Computed values

Hf2Zr3TaC3N3 (P2/m), interstitial H | r2SCAN | change of the cell's net moment with one H atom added: 0.00 μB
Ir2Zn2B (P4/mbm) | PBEsol | net magnetic moment: 0.0 μB per atom
ZnSnP₂ (P-4m2) | G0W0 with the Wannier-Mott model (from r2SCAN) (remark: with the binding by the Wannier-Mott model) | theoretical optical gap by G0W0 and the Bethe-Salpeter equation: 1.37 eV | energy of the lowest direct exciton by G0W0 and the Bethe-Salpeter equation: 1.39 eV [experimental value: ZnSnP2 (I-42d): band gap 1.67 eV (295 K, band-to-band photoluminescence)]
Ba4Mg(CN2)4F2 (P21/c) | an estimate of Ce³⁺'s light (PBEsol ΔSCF and a learned potential's force constants, scaled to measurement) | estimated energy of Ce³⁺'s 5d-4f emission: 3.47 eV